Calculated properties

Crystal	Space group	Case	measured	Theory	Remark	ω_max(Γ) [cm^-1]
Na3Ca2Cl7	#139	-	-	MACE-MPA-0 (machine-learned potential)	without LO-TO splitting	297
Cd2AsCl	#166	-	-	PET-OMAD-S (machine-learned potential)	without LO-TO splitting	160
SnF2 (stannous fluoride)	#92	-0.8% uniaxial strain along [100]	-	DFT (PBE)	without LO-TO splitting	414
CsCl-type LiAu	Pm-3m	-	-	CHGNet 0.3.0 (machine-learned potential)	without LO-TO splitting	195
LiPd2Cd	Fm-3m	-	-	PET-MAD-S 1.6 (machine-learned potential)	without LO-TO splitting	328
cubic SrTiO3	Pm-3m	+1.6% biaxial strain in the (110) plane	unstrained SrTiO3 (cubic perovskite, Pm-3m): highest zone-centre phonon = 546.1 cm⁻¹ (single crystal, 300 K, FTIR reflectivity)	rigid-ion Morse (force field)	without LO-TO splitting	687
CdI2-type platinum diselenide	-	-2% biaxial strain in the (0001) plane	-	PBE+D3(BJ)	without LO-TO splitting	220
wurtzite indium phosphide	#186	+3% uniaxial strain along [0001]	InP (F-43m): highest zone-centre phonon = 304 cm⁻¹ (at room temperature, by Raman scattering, on a single crystal)	DFT (r2SCAN)	without LO-TO splitting	317
LiInOTe	#25	-0.75% biaxial strain in the (001) plane	-	DFT (r2SCAN)	doubtful: it relaxed to a cell whose proportions differ from the given one's by over 8%; without LO-TO splitting	440
ZnSiN2	P3m1	-	-	PET-OMAD-S (machine-learned potential)	without LO-TO splitting	999
InScO3	#194	-	-	DFT (PBE)	without LO-TO splitting	612
AlN (aluminum nitride)	#225	+0.8% biaxial strain in the (111) plane	AlN (F-43m): highest zone-centre phonon = 646 cm⁻¹ (film, infrared spectroscopic ellipsometry)	PBE+D4	without LO-TO splitting	462
AgCoO2 (silver cobalt oxide)	#166	-	-	PET-OMat-S+D3(BJ) (machine-learned potential)	without LO-TO splitting	673
rock-salt HfN	Fm-3m	-	-	DFT (PBE)	without LO-TO splitting	487
GaY2BN4	#156	-	-	PET-OMat-S (machine-learned potential)	without LO-TO splitting	1225
LaAlTa2O8	#5	-	-	MACE-MPA-0 (machine-learned potential)	without LO-TO splitting	794